DFT-PBEsol predicts that CdZnS2 (P63mc) (-1% biaxial strain in the (10-10) plane) (remark: doubtful) has an εs of 9.4. DFT (LDA) predicts that ordered Al0.5Ga0.5P (P-4m2) has an εs of 11.5. DFT-PBE predicts that rock-salt rubidium hydride (Fm-3m) has an εs of 9.0. When InP (F-43m) is measured, the static permittivity is 12.56 (300 K). DFT (LDA) predicts that ZB indium phosphide (remark: doubtful) has an εs of 14.9. DFT-PBE predicts that beta-lithium phosphate (Pmn21) ((100)-plane biaxial strain: +0.75%) has an εs of 5.8. DFT-PBEsol predicts that ordered Mg0.5Zn0.5O (R3m) has an εs of 7.6. DFT-r2SCAN predicts that rock-salt MgSe (Fm-3m) has an εs of 17.1. Measurements on Si3N4 (phase not stated) find a static permittivity of 7 (298 K). DFT-PBEsol gives willemite-II Si3N4 (I-43d) an εs of 9.4. PBE+D3(BJ) predicts that ZrCl4 (P2/c) (-4.5% uniaxial strain along [010], other dimensions held) has an εs of 6.6. DFT-PBE predicts that ordered Ge0.5Si0.5O2 (Cmmm) (uniaxial ε_[010] = +3%, ε⊥ = 0) has an εs of 18.5. DFT (LDA) predicts that cubic perovskite cesium magnesium fluoride has an εs of 6.7. DFT (LDA) gives ordered Sn0.25Si0.75C (P-43m) (+0.8% strain applied along the [111] axis) an εs of 11.5. DFT-PBE predicts that ordered Ga0.6Al0.4P (I-4m2) (in the unit cell of Ga3Al2As5) (remark: doubtful) has an εs of 14.1. DFT-PBEsol gives Mg2ZnO3 (Immm) (+3% biaxial strain in the (001) plane) an εs of 17.2. DFT (LDA) gives CsKCdSe2 (P-4m2) (remark: doubtful) an εs of 9.7. As measured, Hf0.5Zr0.5O2 (orthorhombic Pca2_1 (ferroelectric), Pca21) has a static permittivity of 32 (film, 10 nm, 300 K, capacitance-electric field measurement). DFT-PBE gives HfZrO4 (Cmmm) (+1.5% biaxial strain in the (001) plane) an εs of 37.9.